Calculated properties

DFT-HSE06 gives CdPb4STe4 [R-3m, No. 166] (biaxially strained by +1.6% in the (0001) plane, cell otherwise fixed) a calculated E_g (direct) of 1.102 eV, a strain energy per atom of 5.120 meV/atom and an average in-plane stress (tensile positive) of 1.574 GPa.
PBEsol0 predicts that the silver copper indium sulfide AgCuIn2S4 [I-4, No. 82] (pressure: 4 GPa) has a calculated E_g (direct) of 2.001 eV.
TASK predicts that zinc-blende Si0.5Ge0.5 (biaxially strained by +1.5% in the (111) plane, cell otherwise fixed) has a calculated E_g (direct) of 2.339 eV.
HISS gives the lithium potassium bismuth chloride LiK2BiCl6 [R3, No. 146] a calculated E_g (direct) of 5.381 eV.
HISS+SOC gives AgAlTe2 [I-42d] (+1.6% biaxial strain in the (110) plane, other dimensions held) a calculated E_g (direct) of 2.106 eV. As measured, unstrained AgAlTe2 (I-42d) has a band gap of 2.27 eV (300 K, room-temperature measurement quoted from Tell et al.).
r²SCAN+D4 gives Cd2HgZnSe4 [Cm] a calculated E_g (direct) of 0.606 eV.
DFT-PBEsol gives Ga3InS6 [R3] a calculated E_g (direct) of 0.660 eV.
DFT-PBEsol predicts that ZnS [P3m1] (-2% biaxial strain in the (11-20) plane) has a calculated E_g (direct) of 2.120 eV. Experimentally, unstrained ZnS (F-43m) has a band gap of 3.7 eV (295 K, optical transmission).